Calculated properties

Within hybrid DFT (HSE06), trigonal ordered Mg0.5Cd0.25Zn0.25S in #156 is found to have a computed minimum direct energy gap of 3.115 eV. LiAgIn2Se3Te in P1 was studied in hybrid DFT (HSE06), where its computed minimum direct energy gap equals 1.694 eV. Al2Se3 in Cc (-1% biaxial strain in the (001) plane) was studied in DFT (PBEsol), where its computed minimum direct energy gap equals 1.861 eV. In experiments on unstrained Al2Se3 (α, monoclinic, Cc), the band gap is 3.1 eV. Within evGW@r2SCAN, tetragonal ordered PbS0.5Se0.5 in #115 is found to have a computed minimum direct energy gap of 1.315 eV. In experiments on PbS0.5Se0.5 (alloy, Fm-3m), the band gap is 0.33 eV (300 K). GaAl3As3Sb in P3m1 (+2.4% biaxial strain in the (0001) plane, other dimensions held) was studied in rMGGAC (remark: doubtful: the run may have ended in a false, metastable or unconverged electronic or spin state), where its computed minimum direct energy gap equals 1.298 eV. Within evGW0@r2SCAN, trigonal Rh4S3OCl4 in #156 is found to have a computed minimum direct energy gap of 2.057 eV. tetragonal InAl2NP2 in #119 ([100], [001] shear strain component = +2.25%) was studied in DFT (r2SCAN), where its computed minimum direct energy gap equals 0.683 eV. Within DFT-LDA, orthorhombic nitrogen (N) in #20 (remark: doubtful: the cell isn't fully relaxed) is found to have a computed minimum direct energy gap of 6.546 eV. When N2 (Pa-3) is measured, the optical gap is 8.5 eV (film, 6 K, VUV absorption). Within mBJ, CdP2 in Pna21 is found to have a computed minimum direct energy gap of 2.366 eV. In the lab, CdP2 (P43212) shows a band gap of 2.02 eV (single crystal, 293 K). Within DSH, orthorhombic Sc4InAlN6 in #38 is found to have a computed minimum direct energy gap of 2.143 eV. trigonal Ba3SrTa2O9 in #164 was studied in HSE12s, where its computed minimum direct energy gap equals 5.303 eV. CuAu-ordered copper aluminum diselenide in #115 (+1.6% strain along [110], no Poisson relaxation) was studied in TASK, where its computed minimum direct energy gap equals 2.448 eV. Experimentally, unstrained CuAlSe2 (I-42d) has a band gap of 2.6 eV. Within r2SCAN+rVV10, tetragonal copper cadmium germanium selenide (biaxially strained by -3.6% in the (001) plane) is found to have a computed minimum direct energy gap of 0.183 eV. Experimentally, unstrained Cu2CdGeSe4 (tetragonal stannite, I-42m) has a band gap of 1.2 eV (single crystal, 300 K, optical absorption). Within HSE06+D3, body-centered cubic sulfur hexafluoride (pressurized to 2 GPa) is found to have a computed minimum direct energy gap of 9.374 eV. trirutile MgBi2O6 (ε_[001] = +1%, uniaxial) was studied in optB88-vdW (remark: doubtful: the k-points may have missed a band edge, or a crossing of bands), where its computed minimum direct energy gap equals 0.499 eV. When unstrained MgBi2O6 (trirutile, P42/mnm) is measured, the band gap is 1.66 eV (powder, UV-Vis diffuse reflectance). Within TM, moganite (silica) (biaxially strained by -1.5% in the (100) plane) is found to have a computed minimum direct energy gap of 6.019 eV. As measured, unstrained SiO2 (P42/mnm) has an optical gap of 8.75 eV (single crystal, 290 K, optical absorption threshold).